Compound  Space group  System  Theory  Remark  V/N [Å3/atom]  observed
NaH2OCl  Cmcm  under an applied pressure of 1.5 GPa  PET-OMat-S (machine-learned potential)  -  13.6  -
Zn3CdSn2O8  Pm  -2.4% uniaxial deformation along [001]  PET-OMAD-S+D3(BJ) (machine-learned potential)  -  11.6  -
double perovskite Ba2LuSbO6  -  -  r2SCAN  -  14.6  -
CuSe2O5  C2/c  +1.5% biaxial strain in the (010) plane  SevenNet-0+D3(BJ) (machine-learned potential)  not the ground state  13.7  unstrained CuSe2O5 (C2/c): volume 13.97 Å³/atom (292 K, diffraction)
Hf3Zr2C5  C2/m  -0.8% uniaxial deformation along [001]  PET-OMat-S (machine-learned potential)  -  12.7  -
W4S3Se5  P3m1  -1% biaxial strain in the (0001) plane  PET-MAD-S 1.6+D3(BJ) (machine-learned potential)  -  19.3  -
Mn4N  P-43m  -  LDA  -  9.9  Mn4N (Pm-3m): volume 11.57 Å³/atom (diffraction)
Be3ZnO3Se  Pm  -1.5% uniaxial deformation along [100]  SevenNet-0+D3(BJ) (machine-learned potential)  -  11.0  -
Co2NiAl6  P-3m1  -  LDA  -  14.4  -
TaWMoRu  F-43m  +3% (001) biaxial strain  MACE-MPA-0 (machine-learned potential)  -  16.4  -
Fe2PtNi  Cmmm  +1.5% (010) biaxial strain  PBEsol  -  12.4  -
InGaSeTe  Ima2  +1.5% biaxial strain in the (001) plane  r2SCAN  -  29.1  -